First-principles data

[WC] trigonal TiSnS4 in #156 (remark: doubtful: it includes the strain energy of another functional's geometry): ΔEf = -0.9 eV per atom
[DFT (PBEsol)] monoclinic Ti2PdCoSi4 in #6: ΔEf = -0.5 eV per atom
[DFT (PBEsol)] Ca2Y2CAs2 in P-6m2: ΔEf = -0.6 eV per atom
[PW91] orthorhombic InGaAlAs3 in #44: ΔEf = -0.4 eV per atom
[DFT (LDA)] TiPSe3, freestanding sheet (remark: doubtful: it includes the strain energy of another functional's geometry): ΔEf = -0.5 eV per atom
[PBE+U] monoclinic Li2MnV3O10 in #6: ΔEf = -2.2 eV per atom
[SevenNet-l3i5 (machine-learned potential)] trigonal PdPt2 in #164: ΔEf = 0.0 eV per atom
[rSCAN] rhombohedral La2FeAlO6 in #148 (remark: doubtful: it includes the strain energy of another functional's geometry): ΔEf = -3.2 eV per atom
[PBE+D3(BJ)] hexagonal silicon(IV) sulfide in #194: ΔEf = -0.3 eV per atom [measured: SiS2 (Ibam): formation enthalpy = -250.6 kJ/mol (298 K)]
[PET-MAD-S 1.6 (machine-learned potential)] δ-WN in P-6m2: ΔEf = -0.2 eV per atom [measured: formation enthalpy = -24.5 kJ/mol (δ, WC-type, 298 K)]
[MACE-MPA-0+D3(BJ) (machine-learned potential)] rhombohedral GaAl5N6 in #155: ΔEf = -1.3 eV per atom
[DFT (LDA)] orthorhombic AlB7N8 in #44: ΔEf = -1.5 eV per atom
[DFT (PBE)] cubic ScHgGe in #216: ΔEf = -0.1 eV per atom
[DFT (PBE)] rhombohedral Ti5Mn2C3 in #166: ΔEf = -0.4 eV per atom
[PET-OMAD-S (machine-learned potential)] rhombohedral Ge2Si3C5 in #160: ΔEf = 0.0 eV per atom
[PET-OMat-S (machine-learned potential)] Ta3W3Al2C4 in P-3m1: ΔEf = -0.3 eV per atom
[PET-OMat-S (machine-learned potential)] hexagonal Pd3Ni3GeSi2 in #174: ΔEf = -0.6 eV per atom
[r2SCAN+rVV10] orthorhombic magnesium cobaltite in #59: ΔEf = -1.8 eV per atom
[DFT (PBE)] monoclinic FePt6C3 in #8: ΔEf = 0.5 eV per atom
[DFT (PBE)] LiNd2AgP4 in P-4m2: ΔEf = -0.9 eV per atom
[DFT (PBE)] GaScSi2O7 in C2: ΔEf = -2.7 eV per atom
[DFT (PBEsol)] trigonal Au2BiGaO4 in #164: ΔEf = -0.8 eV per atom
[DFT (PBE)] rock-salt LaS in Fm-3m: ΔEf = -2.2 eV per atom [measured: formation enthalpy = -456 kJ/mol (298 K)]
[PET-OMat-S (machine-learned potential)] C14 MgZn2: ΔEf = -0.1 eV per atom [measured: formation enthalpy = -32.7 kJ/mol (298 K, tin solution calorimetry)]